Simulation summary

Sn2OH2 [C2/m], under biaxial strain of +0.75% in the (010) plane; rev-vdW-DF2; maximum distance from Sn to its first-shell neighbors 2.190 Å; strain perpendicular to the (010) plane -0.051 %
hexagonal close-packed Zr, under biaxial strain of -3.6% in the (0001) plane; LDA; V/N 20.9 Å³ per atom; vs expt.: unstrained Zr (P63/mmc): volume 23.28 Å³/atom (diffraction)
Zn2MgO3 [P63mc]; PBE+D3(BJ); formation energy from the elements -1.83 eV per atom
Sn2Cu3Ni3 [Pm], uniaxially strained by -3% along [100], zero transverse strain; r2SCAN; D(E) averaged from about 0.2 eV below to about 0.2 eV above E_F 0.433 states/eV per atom; strain energy per atom 8.386 meV/atom; axial stress under uniaxial loading (tensile positive) -7.262 GPa
Ti3GeO4 [Imm2]; vdW-DF-cx (remark: doubtful: it includes the strain energy of another functional's geometry); formation energy from the elements -2.30 eV per atom
In2CdSe4 [I-42m], under biaxial strain of -2.4% in the (001) plane; TPSS; theoretical lowest direct band-gap energy E_dir 0.892 eV; vs expt.: unstrained In2CdSe4 (P-42m): smallest direct gap 1.72 eV (photocurrent spectral response in a photoelectrochemical cell)
Na4NCl [P-6m2]; r2SCAN; theoretical energy gap 0.00 eV
CrTi2ZrC4 [C2/m]; r2SCAN; D(E) averaged from about 0.2 eV below to about 0.2 eV above E_F 0.286 states/eV per atom; spin polarization around the Fermi energy 50.34 %; maximum spin magnetic moment on a single atom 2.042 μB
willemite-II Si3N4, under biaxial strain of +2% in the (001) plane; PET-OMAD-S (machine-learned potential); V/N 9.8 Å³ per atom; vs expt.: unstrained Si3N4 (P63/m): volume 10.42 Å³/atom (diffraction)
Sn3PbGe4 [Amm2]; SevenNet-0 (machine-learned potential); V/N 31.0 Å³ per atom
In2S3 [R-3c], under biaxial strain of +2.4% in the (0001) plane; PBE; lattice parameter a 6.823 Å; c-axis lattice parameter 17.52 Å; crystallographic density D_x 4.597 g cm⁻³; ⟨d_NN⟩ 2.626 Å; minimum first-shell distance around S 2.626 Å; maximum distance from S to its first-shell neighbors 2.757 Å; vs expt.: unstrained In2S3 (I41/amd): density 4.63 g/cm³; unstrained In2S3 (R-3c): a = 6.561, c = 17.57 Å (diffraction)
PdMgF4 [Cmmm], under biaxial strain of +2% in the (010) plane; PBE; D(E) averaged from about 0.2 eV below to about 0.2 eV above E_F 0.895 states/eV per atom; strain energy per atom 5.031 meV/atom; half-trace of the in-plane stress tensor (compression negative) 3.273 GPa